Simulation summary

DFT (PBEsol) predicts that AlCu$_{2}$Ti [No. 225] (+3% axial strain along [110] at fixed cross-section) (remark: without LO-TO splitting) has a top zone-centre optical mode of 292 1/cm.

MACE-MPA-0 (machine-learned potential) predicts that AuCuIn$_{4}$Sc$_{6}$ [No. 139] ((001)-plane biaxial strain: +1.5%) (remark: without LO-TO splitting) has a top zone-centre optical mode of 193 1/cm.

r2SCAN meta-GGA gives RhV$_{8}$ [No. 139] (remark: without LO-TO splitting) a top zone-centre optical mode of 330 1/cm.

DFT (PBEsol) gives HgZnTe2 [P-4m2] (-3% biaxial strain in the (001) plane) (remark: without LO-TO splitting) a top zone-centre optical mode of 180 1/cm.

HSE06 hybrid DFT predicts that AcF$_{6}$Ga [No. 166] (at 4 GPa) (remark: without LO-TO splitting) has a top zone-centre optical mode of 604 1/cm.

MACE-MPA-0 (machine-learned potential) gives Heusler FeCo2Ge [Fm-3m] (+1.6% uniaxial strain along [111], other dimensions held) (remark: without LO-TO splitting) a top zone-centre optical mode of 216 1/cm.

r2SCAN meta-GGA gives Hg$_{2}$Rb$_{2}$SeTe [No. 12] (remark: without LO-TO splitting) a top zone-centre optical mode of 241 1/cm.

HSE06 hybrid DFT gives 8H-zinc sulfide ((10-10) plane strained biaxially by -3.6%, remaining dimensions unchanged) (remark: without LO-TO splitting) a top zone-centre optical mode of 371 1/cm. Experimentally, unstrained ZnS (F-43m) has a highest zone-centre phonon of 278 cm⁻¹ (at 16 K, by Raman scattering).

DFT (PBEsol) predicts that Al$_{2}$GaV$_{3}$Zn$_{6}$ [No. 12] ((001)-plane biaxial strain: -2.25%) (remark: without LO-TO splitting) has a top zone-centre optical mode of 390 1/cm.

HISS gives CdHgS2 [R3m] (at 1.5 GPa) (remark: without LO-TO splitting) a top zone-centre optical mode of 316 1/cm.

HISS predicts that Cs$_{4}$CuO$_{2}$RbTe [No. 123] ([110], [001] shear strain component = +2.25%) (remark: without LO-TO splitting) has a top zone-centre optical mode of 622 1/cm.

PET-MAD-S 1.6 (machine-learned potential) gives MoO$_{12}$Y$_{6}$ [No. 148] (remark: without LO-TO splitting) a top zone-centre optical mode of 738 1/cm.